B2 ScPt [Pm-3m, cubic] was studied in PBE (remark: doubtful), where its mean density of states in a window of roughly ±0.2 eV centred on E_F equals 0.571 states/eV per atom and its mean carrier speed at the Fermi energy equals 7.763 10⁵ m/s.
Sr2EuCu8Pb3 [Pnnm] was studied in PBE+U, where its E_f equals -0.07 eV atom⁻¹.
Within Stillinger-Weber (force field), Cd3Zn2S3Se2 [R3m, rhombohedral] (-3% uniaxial strain along [1-100]) is found to have a volume per atom of 23.6 Å³/atom.
Within PBEsol, tetragonal rutile SnO2 (+1% uniaxial strain along [001]) is found to have a lowest q = 0 optical phonon frequency ν_opt (minus sign if imaginary) of 105.6 cm^-1.
rock-salt MgSe [Fm-3m, cubic] was studied in PBEsol, where its volume per atom equals 20.2 Å³/atom.
rutile TiO2 (+1.5% biaxial strain in the (001) plane) was studied in GW (G0W0@PBE), where its computed minimum direct band gap equals 3.314 eV. When unstrained TiO2 (rutile, P42/mnm) is measured, the smallest direct gap is 3.2 eV.
Within WC, ZrW2TiSi4 [Pm] (+0.75% biaxial strain in the (001) plane) is found to have a mean density of states in a window of roughly ±0.2 eV centred on E_F of 0.666 states/eV per atom.
Within r2SCAN+rVV10, CaMn2PAs [P3m1] (at 8 GPa) is found to have a volume per atom of 18.3 Å³/atom.
Within PBEsol, HfSnO4 [P21/c] (+3% uniaxial strain along [001]) is found to have a lowest q = 0 optical phonon frequency ν_opt (minus sign if imaginary) of 90.88 cm^-1, an average high-frequency dielectric constant of 4.618 and a long-wavelength refractive index n_∞ averaged over polarisation directions of 2.149.
Zn6SSe3Te2 [P3m1, trigonal] (at 1.5 GPa) was studied in HSE06@PBE, where its computed minimum direct band gap equals 1.190 eV.
An isolated sheet of Bi2Te2Se (+1.6% biaxial strain in its plane) was studied in PBEsol, where its CBM depth below vacuum equals 4.84 eV.
GeSn2N4 [P21/m, monoclinic] (+3% biaxial strain in the (001) plane, other dimensions held) was studied in PBE, where its computed electronic band gap equals 0.00 eV.
Within r2SCAN, CuS [P42/mmc] (+1.5% uniaxial strain along [110]) is found to have a volume per atom of 17.8 Å³/atom. Experimentally, unstrained CuS (P63/mmc) has a volume of 16.82 Å³/atom (55 K, diffraction).
Within HSE03, Mo4S3Se4Te [P3m1, trigonal] is found to have a computed minimum direct band gap of 0.863 eV.
Within CHGNet 0.3.0 (machine-learned potential), dolomite-type CaB2SnO6 (-0.5% biaxial strain in the (10-10) plane) is found to have a volume per atom of 11.3 Å³/atom. Experiment gives unstrained CaB2SnO6 (R-3) a volume of 10.96 Å³/atom (diffraction).
Ga2PAs [P3m1] (+1.6% biaxial strain in the (0001) plane) was studied in PBEsol, where its a-axis length equals 3.971 Å, its c-axis lattice parameter equals 6.408 Å, its ρ equals 4.654 g/cm³, its mean nearest-neighbour (NN) spacing equals 2.397 Å, its distance from gallium to the closest atom in its first coordination shell equals 2.368 Å and its longest Ga–neighbour distance in the first coordination sphere equals 2.459 Å.